First-principles data

MgThIBr₅ (space group Cm, no. 8); r²SCAN+D3(BJ); formation energy: -1.93 eV per atom
baddeleyite titania; optB88-vdW; volume: 9.8 Å³ per atom; vs measured: volume = 8.68 Å³/atom (diffraction)
AlB₃N₄ (space group Cm, no. 8), +0.8% uniaxial strain along [100]; PBEsol on HSE06 bands + SOC (remark: doubtful); electron mobility at 300 K (mean over directions): 54.76 cm²/(V s); electron mobility at 300 K (across the stress, on average): 50.40 cm²/(V s)
Hg₃Cd₅S₈ (space group R3m, no. 160); hybrid DFT (HSE06); theoretical smallest direct gap: 1.268 eV
CaSn₂S₃ (space group I4/mmm, no. 139); hybrid DFT (HSE06); reflectance at 589 nm: 39.93 %; refractive index at 589 nm: 3.771; extinction coefficient at 589 nm: 1.532; refractive index at 193 nm: 1.710; extinction coefficient at 193 nm: 1.562
BaSr₃O₄ (space group Cmmm, no. 65); hybrid DFT (HSE06); volume: 18.2 Å³ per atom
SrCa₂P₂ (space group P3̄m1, no. 164); DFT (r2SCAN); theoretical smallest direct gap: 2.276 eV
TiOsTe (space group F4̄3m, no. 216); B3LYP; theoretical smallest direct gap: 1.708 eV
ZnHg₆Te₇ (space group R3m, no. 160); DFT (r2SCAN); density: 7.433 g/cm³; mean distance to the nearest neighbour: 2.802 Å; lattice constant a: 4.603 Å; lattice constant c: 78.98 Å; mean distance from the Zn site to its 4 nearest neighbours: 2.730 Å
Ca4TaNbAs6 (space group C2); DFT (r2SCAN); formation energy: -0.93 eV per atom
Mg₂CdZnTe₄ (space group Amm2, no. 38); DFT (LDA); theoretical band gap: 1.18 eV
Ga₃BP₄ (space group P4̄m2, no. 115); DFT (LDA); formation energy: -0.23 eV per atom
FeAg₂Cu (space group P4/mmm, no. 123); PET-OMat-S (machine-learned potential); formation energy: 0.26 eV per atom
La₂PdZn (space group Amm2, no. 38); DFT-PBEsol (remark: doubtful); electron-phonon coupling constant λ: 1.268; electrons' mean free path at 300 K: 1.240 nm
MgZnGe (space group F4̄3m, no. 216); hybrid DFT (HSE06); formation energy: -0.05 eV per atom
SrScPd2Al (space group I-4m2); MACE-MPA-0 (machine-learned potential); bulk modulus: 58 GPa
Zr2Fe2Al (space group Immm); HSE12; theoretical band gap: 0.00 eV
ZrPdIn₂ (space group P4/mmm, no. 123); rev-vdW-DF2; volume: 19.9 Å³ per atom
Zn4TaNbN6 (space group C2); HISS; theoretical band gap: 3.27 eV
Cu5SbTe2 (space group I4/mmm), on the lattice of Ni5SbTe2; rVV10; lowest optical phonon at the zone centre (negative if imaginary): 55.10 cm⁻¹
Ti₆PdSn₂ (space group P6̄2m, no. 189); DFT-PBEsol (remark: without LO-TO splitting); highest zone-center phonon: 271 cm⁻¹
TaCuNi (space group P6₃/mmc, no. 194); hybrid DFT (HSE06); formation energy: -0.01 eV per atom
Ca2ThS4 (space group Cmmm); DFT (LDA) (remark: doubtful: it includes the strain energy of another functional's geometry); formation energy: -2.12 eV per atom
Ca₂TlIO₆ (space group R3, no. 146); AM05; formation energy: -1.60 eV per atom